Computed values

At the r2SCAN meta-GGA level, W6MgO12 (space group R-3, rhombohedral) shows a cell volume per atom of 11.9 Å3/atom.
When LiBr (Fm-3m) is measured, the volume is 20.81 Å³/atom (diffraction). According to r2SCAN meta-GGA, LiBr (space group P63/mmc) has a cell volume per atom of 20.5 Å3/atom.
In experiments on TiBaO3 (R3m), the volume is 12.84 Å³/atom (diffraction). At the HSE06 hybrid DFT level, rhombohedral TiBaO3 shows a cell volume per atom of 12.9 Å3/atom.
At the r2SCAN+rVV10 level, Er7Ga2Si6 (space group Immm) shows a cell volume per atom of 20.6 Å3/atom.
At the r2SCAN+rVV10 level, Zn4In15GaO4N16 (space group P1) shows a cell volume per atom of 14.5 Å3/atom.
At the r2SCAN meta-GGA level, Cd2Ac (space group P6/mmm, hexagonal) shows a cell volume per atom of 29.9 Å3/atom.
At the r2SCAN+rVV10 level, LiLuMg2Cd4Te8 (space group P-3m1) shows a cell volume per atom of 32.6 Å3/atom.
According to r2SCAN meta-GGA, AlCrVB2 (space group Cmcm, orthorhombic) has a cell volume per atom of 9.9 Å3/atom.
Experiment gives PdS2 (Pbca) a volume of 18.99 Å³/atom (diffraction). According to HSE06+D3, PdS2 (space group P-3m1, trigonal) has a cell volume per atom of 16.2 Å3/atom.
According to r2SCAN meta-GGA, TaHfCP (space group Pm, monoclinic) has a cell volume per atom of 14.2 Å3/atom.
At the r2SCAN meta-GGA level, Be2ZnO3 (space group I-4m2, tetragonal) shows a cell volume per atom of 8.3 Å3/atom.
At the r2SCAN meta-GGA level, Ag2CdGeS4 (space group I-42m) shows a cell volume per atom of 23.0 Å3/atom.
As measured, ScCuO2 (R-3m) has a volume of 12.75 Å³/atom (diffraction). At the HSE06 hybrid DFT level, delafossite ScCuO2 (space group R-3m, rhombohedral) shows a cell volume per atom of 12.8 Å3/atom.
When SrTeO3 (C2) is measured, the volume is 17.89 Å³/atom (295 K, diffraction). At the r2SCANh level, SrTeO3 (space group Pnnm) shows a cell volume per atom of 19.6 Å3/atom.
According to r2SCAN meta-GGA, SnCaSrSiO4I2 (space group P-1, triclinic) has a cell volume per atom of 23.3 Å3/atom.
At the r2SCAN meta-GGA level, Hg5Pd3Na (space group Amm2, orthorhombic) shows a cell volume per atom of 22.3 Å3/atom.
According to r2SCANh, SnTiO3 (space group R3m, rhombohedral) has a cell volume per atom of 12.5 Å3/atom.
According to r2SCAN+rVV10, AlScMg12Li2O16 (space group P4/mmm, tetragonal) has a cell volume per atom of 9.2 Å3/atom.
At the r2SCAN meta-GGA level, Pt3Fe2 (space group Fdd2, orthorhombic) shows a cell volume per atom of 14.5 Å3/atom.
Experimentally, Na2S (Fm-3m) has a volume of 23.39 Å³/atom (diffraction). According to HSE06+D3, Na2S (space group P6_3/mmc, hexagonal) has a cell volume per atom of 21.7 Å3/atom.
At the r2SCAN meta-GGA level, Mg2La7N8 (space group R-3m, rhombohedral) shows a cell volume per atom of 17.7 Å3/atom.
According to r2SCAN meta-GGA, NiV3B5 (space group Cmcm, orthorhombic) has a cell volume per atom of 8.3 Å3/atom.
According to r2SCAN+rVV10, NiPtS2Cl2 (space group P-3m1) has a cell volume per atom of 19.8 Å3/atom.
According to r2SCAN meta-GGA, IrRe (space group P-6m2, hexagonal) has a cell volume per atom of 14.3 Å3/atom.
At the r2SCAN meta-GGA level, TaTi2N3 (space group P6_3/mmc, hexagonal) shows a cell volume per atom of 9.9 Å3/atom.
According to r2SCAN+rVV10, Pd2P3S (space group C2/c, monoclinic) has a cell volume per atom of 17.4 Å3/atom.
At the r2SCAN meta-GGA level, Al3Ga2SeI9 (space group P3, trigonal) shows a cell volume per atom of 52.1 Å3/atom.
According to r2SCAN meta-GGA, HgAg2GeSeS3 (space group Cm, monoclinic) has a cell volume per atom of 23.9 Å3/atom.
At the r2SCAN meta-GGA level, Cs2AuCl (space group Fm-3m) shows a cell volume per atom of 37.8 Å3/atom.
At the r2SCAN meta-GGA level, PdSc2Si3 (space group P6_3/mmc, hexagonal) shows a cell volume per atom of 16.9 Å3/atom.
According to r2SCAN meta-GGA, LuNaF4 (space group P-3, trigonal) has a cell volume per atom of 11.6 Å3/atom.
At the r2SCAN+U level, CrAl3O6 (space group R3, rhombohedral) shows a cell volume per atom of 8.8 Å3/atom.